{"formula": "BiNa4H", "sg": "C2/m, no. 12", "xc": "r2SCAN+rVV10", "cell volume per atom [Å³/atom]": 25}
{"formula": "LiCuPu2S5", "sg": "Cmc21", "xc": "r2SCAN", "cell volume per atom [Å³/atom]": 19}
{"formula": "Ga2V8P", "sg": "C2/m, no. 12", "xc": "r2SCAN", "cell volume per atom [Å³/atom]": 13}
{"formula": "NaCuHfS3", "sg": "P21/m", "xc": "r2SCAN", "cell volume per atom [Å³/atom]": 20}
{"formula": "Cu2AgRb3F9", "sg": "P-1, no. 2", "xc": "r2SCAN+U", "cell volume per atom [Å³/atom]": 15}
{"formula": "Pb2Zn2Rb3Cs", "sg": "Pm, no. 6", "xc": "r2SCAN", "cell volume per atom [Å³/atom]": 42}
{"formula": "CrCuBaS3", "sg": "P2_1/m, no. 11", "xc": "r2SCAN", "cell volume per atom [Å³/atom]": 21}
{"formula": "AgPd4", "sg": "R-3m, no. 166", "xc": "r2SCAN", "cell volume per atom [Å³/atom]": 15}
{"formula": "SbO2", "sg": "Pnna, no. 52", "xc": "r2SCAN", "cell volume per atom [Å³/atom]": 13, "experimental value": "volume 12.77 Å³/atom (diffraction)"}
{"formula": "InAu2Cu2", "sg": "C2/m, no. 12", "xc": "r2SCAN", "cell volume per atom [Å³/atom]": 16}
{"formula": "spinel Ni2CoO4", "sg": "Fd-3m", "xc": "r2SCAN+U", "cell volume per atom [Å³/atom]": 10}
{"formula": "YbNi2Ge", "sg": "P63/mmc", "xc": "r2SCAN", "cell volume per atom [Å³/atom]": 16}